First-principles data

We ran DFT (PBEsol) on zircon-type LuCrO4 (opposite spins on successive (001) layers) and found that its magnetic moment is 0.0 μB/atom.
We ran r2SCAN meta-GGA on Ag2NiSiTe4 in No. 121 and found that its volume is 28 Å³/atom.
We ran HSE06 hybrid DFT on V7Ge in No. 200 and found that its Poisson's ratio (Hill average) is 0.286, its longitudinal speed of sound in a polycrystal is 7.119 km/s, its transverse speed of sound in a polycrystal is 3.898 km/s and its elastic Debye temperature is 548.8 K.
We ran rVV10 on CH4Sb2Te in No. 18 (at 0.5 GPa) and found that its volume is 24 Å³/atom.
We ran HSE06 hybrid DFT on Sr2BiI in No. 166 and found that its density is 5.113 g/cm³, its mean distance to the nearest neighbour is 3.386 Å, its lattice constant a is 4.922 Å, its lattice constant c is 23.74 Å and its mean distance from the Bi site to its 6 nearest neighbours is 3.302 Å.
We ran rev-vdW-DF2 on Ac2SiI2 in No. 164 (+2% (0001) biaxial strain, out-of-plane dimension fixed) and found that its hole mass (harmonic mean over directions) is 0.499 m_e, its energy relative to the unstrained cell is 6.662 meV/atom and its mean in-plane stress, positive in tension is 1.268 GPa.
We ran DFT (PBEsol) on Be3Hg2S3Te2 in No. 119 and found that its formation energy is -0.4 eV/atom.
When TiSe2 in No. 12 is calculated with DFT (PBEsol), the volume is 24 Å³/atom. In the lab, TiSe2 (P-3m1) shows a volume of 21.60 Å³/atom (diffraction).
We ran r2SCAN-L on LaScO3 in No. 74 (remark: doubtful: the cell isn't fully relaxed) and found that its formation energy is -3.7 eV/atom.
When Ti3Pt2NiSi3 in No. 8 is calculated with DFT (PBEsol), the volume is 16 Å³/atom.
When HfTiPd2Ge4 in No. 99 (keeping the HfTiNi2Ge4 lattice) is calculated with DFT (PBEsol), the density of states within about 0.2 eV of the Fermi level is 0.492 states/eV per atom, the shear modulus (Hill average) is 86.94 GPa, the Young's modulus (Hill average) is 226.4 GPa, the elastic constant C11 is 277.1 GPa, the elastic constant C12 is 178.5 GPa and the elastic constant C13 is 133.7 GPa.
When Na2O in No. 227 (-1% (111) biaxial strain) is calculated with HSE06 hybrid DFT, the calculated smallest direct gap is 2.369 eV, the energy relative to the unstrained cell is 0.502 meV/atom and the mean in-plane stress, positive in tension is -0.196 GPa.
When Hf3TiC2S2 in P-3m1 (+1.2% biaxial strain in the (0001) plane) is calculated with r2SCAN meta-GGA (remark: doubtful), the energy relative to the unstrained cell is 4.711 meV/atom.
When ZnHg4Se2Te3 in No. 119 (+1% (001) biaxial strain) is calculated with MACE-MPA-0 (machine-learned potential), the energy relative to the unstrained cell is 0.802 meV/atom and the mean in-plane stress, positive in tension is 0.386 GPa.
When ordered ReSi0.5Ge0.5 in No. 4 is calculated with DFT (PBEsol), the bulk modulus is 250 GPa.
When Cs2SI2Br4 in No. 139 is calculated with DFT (PBEsol), the formation energy is -1.0 eV/atom.
We ran DFT (PBEsol) on A15 Ti3Ir (under uniaxial strain of +2% in the [001] direction, other dimensions fixed) and found that its density of states within about 0.2 eV of the Fermi level is 1.358 states/eV per atom, its energy relative to the unstrained cell is 3.775 meV/atom and its uniaxial stress, positive in tension is 3.915 GPa.
We ran optB88-vdW on Sr12Ag2TlIn in No. 65 and found that its calculated band gap is 0.0 eV.
When CdSn2HgSe4 in No. 10 is calculated with r2SCAN meta-GGA (remark: doubtful: it includes the strain energy of another functional's geometry), the formation energy is -0.4 eV/atom.
We ran DFT (PBEsol) on Sn6GeSi3 in R3m (remark: doubtful: the k-mesh, or the interpolation on it, may be too coarse) and found that its density of states within about 0.2 eV of the Fermi level is 0.135 states/eV per atom.
We ran DFT (PBEsol) on CsAgCdS2 in I-4m2 and found that its hole mass (harmonic mean over directions) is 0.595 m_e, its shear modulus (Hill average) is 15.69 GPa, its Young's modulus (Hill average) is 40.38 GPa, its elastic constant C11 is 70.32 GPa and its elastic constant C12 is 16.41 GPa.
We ran MACE-MPA-0 (machine-learned potential) on Zr3PtGa5 in No. 189 and found that its lowest optical phonon at the zone centre (negative if imaginary) is 76.95 cm⁻¹.
We ran EAM (force field) on CoCu5Ni2 in I4/mmm and found that its elastic constant C44 is 96.91 GPa, its Poisson's ratio (Hill average) is 0.284, its longitudinal speed of sound in a polycrystal is 4.924 km/s, its transverse speed of sound in a polycrystal is 2.705 km/s and its elastic Debye temperature is 397.9 K.
We ran HSE06 hybrid DFT on Lu4SnSiS2 in No. 119 and found that its formation energy is -1.4 eV/atom.
We ran DFT (PBEsol) on TlInCuCl2Br2 in No. 65 and found that its formation energy is -0.7 eV/atom.
We ran MACE-MPA-0 (machine-learned potential) on LaNbCo4 in No. 216 and found that its elastic constant C11 is 101.7 GPa, its elastic constant C12 is 105.3 GPa and its elastic constant C44 is 7.27 GPa.
When Mg7S5Se2 in No. 166 is calculated with DFT-LDA, the electron effective mass is 0.31 m_e.
When TiPdNiGa in No. 216 is calculated with LAK, the volume is 14 Å³/atom.
When LiCo3C in No. 221 is calculated with DFT (PBEsol), the volume is 10 Å³/atom.
We ran DFT (PBEsol) on WTiSi2 in Pmn21 (-2.4% biaxial strain in the (010) plane) and found that its density of states within about 0.2 eV of the Fermi level is 0.598 states/eV per atom, its energy relative to the unstrained cell is 17.92 meV/atom and its mean in-plane stress, positive in tension is -8.228 GPa.
We ran DFT (PBEsol) on Zr6SnBi2 in No. 189 and found that its lowest optical phonon at the zone centre (negative if imaginary) is 63.62 cm⁻¹.
We ran r2SCAN+D3(BJ) on ordered TiBr2.5Cl0.5 in No. 38 (keeping the Zr2Br5Cl lattice) (remark: doubtful: two programs disagree under rVV10) and found that its largest spin moment on one atom is 0.875 μB.